Within GGA-PBE, HgCd2S3 [P3m1, No. 156] ((0001) in-plane biaxial strain of +1%) is found to have an electron effective mass m* of 0.05 m0.

Within WC, trigonal Cs3Sb2Br9 (remark: without LO-TO splitting) is found to have a highest phonon wavenumber at q = 0 (without LO–TO splitting) of 211 cm^-1. In the lab, Cs3Sb2Br9 (P-3m1) shows a highest zone-centre phonon of 210.9 cm⁻¹ (trigonal layered halide perovskite, powder, Raman scattering).

Pt3Co3Fe2 [P4mm, No. 99] was studied in GGA-PBEsol, where its density of states within about 0.2 eV of the Fermi energy equals 0.831 states/eV per atom, its spin polarisation near the Fermi level equals -35.82 % and its largest atomic spin magnetic moment equals 2.900 μB.

Within GGA-PBE, Ge2SSe [P4/mmm, No. 123] is found to have an average volume per atom of 21.4 Å3/atom.

Within r²SCAN, MnCo2Ge [Fm-3m] is found to have a total magnetic moment per atom of 1.25 Bohr magnetons per atom. Experimentally, it has a saturation moment per atom of 1.246 μB (L21 Heusler, 5 K, SQUID magnetometry).

Within LDA, cubic sodium tungsten bronze (WNaO3) is found to have a unit-cell parameter a of 3.835 angstrom, a density ρ of 7.503 g/cm3 and an average nearest-neighbor distance of 2.076 angstrom. Experiment gives it a = 3.84 Å (perovskite, cubic or pseudocubic cell).

Within LAK, Al5GaP3As3 [P3m1, No. 156] is found to have a calculated lowest direct band-gap energy E_dir of 2.480 eV.

CdCaSi2O6 [C2/c, No. 15] (in the unit cell of CaZnSi2O6) was studied in GGA-PBEsol, where its calculated lowest direct band-gap energy E_dir equals 4.103 eV.

Within rev-vdW-DF2, SnGeO2 [P4/nmm, No. 129] ((001) in-plane biaxial strain of -1.5%) is found to have an energy difference ΔE with respect to the unstrained lattice of 4.946 meV/atom and an average in-plane stress (tensile positive) of -3.162 GPa.

Within GGA-PBE, Hf4CN3 [Pmmm, No. 47] is found to have a density of states within about 0.2 eV of the Fermi energy of 0.285 states/eV per atom.

SnGe2SiO8 [Cmmm, No. 65] was studied in rigid-ion Morse (force field), where its average volume per atom equals 9.7 Å3/atom.

Within rev-vdW-DF2, SnZn3Se4 [P4/mmm] (on the lattice of SnZn3S4) (remark: doubtful) is found to have a density of states within about 0.2 eV of the Fermi energy of 0.208 states/eV per atom.